Cu2CaO4 (I41/a, tetragonal) was studied in r²SCAN+U, where its B_0 equals 132 GPa.
Within r²SCAN, Mn8La18SiSb36 (C2, monoclinic) is found to have a B_0 of 56 GPa.
Er3CuGa2Al3 (P-62m) was studied in r²SCAN, where its B_0 equals 91 GPa.
HgGaSbTe (R3m) was studied in r²SCAN+rVV10, where its B_0 equals 49 GPa.
InCdSbTe (R3m, rhombohedral) was studied in r²SCAN+rVV10, where its B_0 equals 44 GPa.
Within r²SCAN, Sr2Ag3Sn (Pmc21) is found to have a B_0 of 45 GPa.
Within r²SCAN, ReMn3O6 (Pc, monoclinic) is found to have a B_0 of 134 GPa.
CuSn2 (Fm-3m) was studied in GGA-PBEsol, where its B_0 equals 74 GPa.
Within r²SCAN+U, TaMnCa2O6 (P21/m, monoclinic) is found to have a B_0 of 160 GPa.
Within r²SCAN, Ni9TaSb2 (Pmmn, orthorhombic) is found to have a B_0 of 204 GPa.
Within GGA-PBEsol, Zn15Cu2Ca2 (R-3m, rhombohedral) is found to have a B_0 of 85 GPa.
Within r²SCAN, hexagonal FeGe (P6/mmm) is found to have a B_0 of 116 GPa. In the lab, it shows a bulk modulus of 135 GPa (hexagonal kagome parent cell, single crystal, high-pressure single-crystal XRD).